DFT results

When Au<sub>2</sub>PtNi in P2/m, #10 is calculated with GGA-PBEsol, the volume is 15.0 Å³ per atom.
When Cu<sub>2</sub>V in Immm, #71 is calculated with HSE, the volume is 12.1 Å³ per atom.
We ran GGA-PBEsol on Y2Se3 in C2/c and found that its volume is 27.8 Å³ per atom.
We ran HSE on Au<sub>2</sub>LaSi<sub>2</sub> in I4/mmm, #139 and found that its volume is 20.1 Å³ per atom. When Au2LaSi2 (I4/mmm) is measured, the volume is 19.15 Å³/atom (diffraction).
When ordered Mg<sub>0.125</sub>Zn<sub>0.875</sub>O in P3m1, #156 (+3% biaxial strain in the (0001) plane) is calculated with rigid-ion Morse (force field), the volume is 11.7 Å³ per atom.
When SnNbSe<sub>2</sub> in P-6m2, #187 is calculated with HSE, the volume is 23.3 Å³ per atom.
We ran GGA-PBEsol on ordered Mg<sub>1.75</sub>Zn<sub>0.25</sub>Ge in P-43m, #215 and found that its volume is 20.9 Å³ per atom.
When HfZrSe3Te in P3m1 (-2.25% uniaxial strain along [1-100]) is calculated with rVV10, the volume is 26.9 Å³ per atom.
We ran PET-MAD-S 1.6 (machine-learned potential) on strontium telluride in P6<sub>3</sub>/mmc, #194 (+1.2% uniaxial strain along [11-20]) and found that its volume is 38.1 Å³ per atom.
When TaPbO<sub>3</sub> in Pm-3m, #221 is calculated with HSE, the volume is 13.3 Å³ per atom.
When LiNaK<sub>2</sub>Se<sub>2</sub> in P-4m2, #115 is calculated with PET-MAD-S 1.6 (machine-learned potential), the volume is 26.8 Å³ per atom.
We ran MACE-MPA-0 (machine-learned potential) on MgMn6Se5Te2 in R3m (remark: not the ground state) and found that its volume is 28.6 Å³ per atom.
We ran r²SCAN on AlGa<sub>2</sub>N<sub>2</sub>As in Imm2, #44 and found that its volume is 14.3 Å³ per atom.
We ran r²SCAN on NiAs-type AlAs in P63/mmc and found that its volume is 18.1 Å³ per atom. When AlAs (F-43m) is measured, the volume is 22.67 Å³/atom (diffraction).
We ran HSE on Al<sub>3</sub>B<sub>2</sub>As<sub>5</sub> in Imm2, #44 and found that its volume is 18.9 Å³ per atom.
We ran optB88-vdW on Ir<sub>2</sub>VW in P4/mmm, #123 and found that its volume is 14.5 Å³ per atom.
We ran r²SCAN on Sr<sub>4</sub>O<sub>3</sub> in P-43m, #215 and found that its volume is 26.5 Å³ per atom.
When GaPtCoTi in I-4m2, #119 is calculated with TM, the volume is 13.4 Å³ per atom.
When InTi<sub>3</sub> in P4/mmm, #123 is calculated with vdW-DF3-opt1, the volume is 17.7 Å³ per atom.
We ran HSE06+D3(BJ) on Zr2SnS2Se4 in P3m1 (+1.2% uniaxial strain along [11-20]) and found that its volume is 23.3 Å³ per atom.
We ran DFT-LDA on Ba<sub>4</sub>O<sub>3</sub> in P-43m, #215 (+1.2% biaxial strain in the (111) plane) and found that its volume is 29.9 Å³ per atom.
We ran TPSSh on LiH in R3m (-3% biaxial strain in the (0001) plane) and found that its volume is 7.3 Å³ per atom. Experimentally, unstrained LiH (Fm-3m) has a volume of 8.45 Å³/atom (diffraction).
We ran GGA-PBEsol on Mg<sub>6</sub>Ca<sub>2</sub>BaSb<sub>6</sub> in P-31m, #162 and found that its volume is 29.2 Å³ per atom.
We ran r²SCAN on FeMn<sub>2</sub>C<sub>6</sub>As<sub>6</sub> in P-31m, #162 and found that its volume is 21.1 Å³ per atom.
When Zn<sub>3</sub>Ba<sub>2</sub> in C2/m, #12 is calculated with HSE, the volume is 30.9 Å³ per atom.
When ZnGa2SiAs4 in I-42m is calculated with GGA-PBEsol, the volume is 22.0 Å³ per atom.
We ran DFT-LDA on CdNaRbF<sub>6</sub> in P312, #149 (remark: doubtful: it relaxed to a cell whose proportions differ from the given one's by over 8%) and found that its volume is 17.0 Å³ per atom.
We ran DFT-LDA on AlInAsSb in P222<sub>1</sub>, #17 and found that its volume is 27.8 Å³ per atom.
We ran r²SCAN on MgZnCaBa in F-43m, #216 and found that its volume is 32.7 Å³ per atom.
We ran rVV10 on Cd<sub>6</sub>TeS<sub>5</sub> in Cm, #8 and found that its volume is 27.2 Å³ per atom.
When Ta2VGe6 in C222 is calculated with GGA-PBEsol, the volume is 15.3 Å³ per atom.
We ran GGA-PBEsol on Na<sub>6</sub>K<sub>3</sub>As<sub>2</sub>P in Immm, #71 (+3% biaxial strain in the (010) plane) and found that its volume is 25.0 Å³ per atom.